Simulation summary

Q: What does MACE-MPA-0 (machine-learned potential) give for tetragonal ZrGd3O [#115] (-3% uniaxial strain parallel to [001])?
A: The cell volume per atom is 23 Å³ per atom.

Q: What does SevenNet-l3i5+D3(BJ) (machine-learned potential) give for anhydrous copper nitroprusside (CuFeC5N6O)?
A: The cell volume per atom is 20 Å³ per atom.

Experimentally, unstrained CoSi2 (Fm-3m) has a volume of 12.87 Å³/atom (diffraction).
Q: What does LAK give for fluorite-type CoSi2 [Fm-3m] (-1% biaxial strain in the (001) plane)?
A: The cell volume per atom is 13 Å³ per atom.

Q: What does LDA give for Ga2NAs [P3m1] (-1% biaxial strain in the (0001) plane)?
A: The cell volume per atom is 16 Å³ per atom.

Q: What does MACE-MPA-0 (machine-learned potential) give for orthorhombic Zn2CuMg [#65]?
A: The cell volume per atom is 15 Å³ per atom.

Q: What does GFN1-xTB (tight binding) give for rhombohedral ordered In0.4Al0.6As0.6P0.4 [#160] (P = 3 GPa)?
A: The cell volume per atom is 22 Å³ per atom.

Task: estimate the r²SCAN result for CsRbCaCl4 [I4mm] (-2.4% biaxial strain in the (001) plane).
Answer: cell volume per atom 33 Å³ per atom

Task: estimate the r²SCAN result for TiNH [F-43m].
Answer: cell volume per atom 8 Å³ per atom

Task: estimate the SOGGA11 result for tetragonal ordered YTiGe0.5Si0.5 [#99].
Answer: cell volume per atom 22 Å³ per atom

Task: estimate the WC result for cubic Ni4CdSc [#216] (+2% uniaxial strain parallel to [001]).
Answer: cell volume per atom 13 Å³ per atom

Q: What does SevenNet-l3i5 (machine-learned potential) give for MgZnTe2 [P-31m]?
A: The cell volume per atom is 26 Å³ per atom.

Task: estimate the GGA-PBEsol result for tetragonal AgKSO4 [#82].
Answer: cell volume per atom 19 Å³ per atom

Task: estimate the r²SCAN result for monoclinic Y4SbP2Se [#10].
Answer: cell volume per atom 25 Å³ per atom

Q: What does GGA-PBEsol give for rhombohedral GaIn3Sc3N7 [#160]?
A: The cell volume per atom is 11 Å³ per atom.

Experiment gives unstrained NiCN2 (P63/mmc) a volume of 9.98 Å³/atom (293 K, diffraction).
Q: What does HSE give for rhombohedral NiCN2 [#166] ((0001) plane strained biaxially by -1.5%)?
A: The cell volume per atom is 10 Å³ per atom.

Q: What does r²SCAN give for trigonal GeSi10C [#156]?
A: The cell volume per atom is 19 Å³ per atom.

Q: What does GGA-PBEsol give for orthorhombic WS3 [#51]?
A: The cell volume per atom is 28 Å³ per atom.

Task: estimate the r²SCAN result for rhombohedral InGeTe2 [#166] ((0001) plane strained biaxially by +3%).
Answer: cell volume per atom 29 Å³ per atom

Task: estimate the r²SCAN result for Rb2TiCl4Br2 [I4/mmm].
Answer: cell volume per atom 30 Å³ per atom

Q: What does r²SCAN give for monoclinic VMg3O4 [#13] ((100) plane strained biaxially by -1.2%)?
A: The cell volume per atom is 9 Å³ per atom.

Q: What does GGA-PBEsol give for BeCdZn2O4 [R3m]?
A: The cell volume per atom is 11 Å³ per atom.

Task: estimate the r²SCAN+SOC result for tetragonal AlCuPt2 [#123].
Answer: cell volume per atom 14 Å³ per atom

Task: estimate the PET-OMAD-S (machine-learned potential) result for monoclinic ZrSiN2O [#9].
Answer: cell volume per atom 15 Å³ per atom

Q: What does PET-OMat-S (machine-learned potential) give for tetragonal ordered Sr0.5Ca0.5S3 [#81]?
A: The cell volume per atom is 22 Å³ per atom.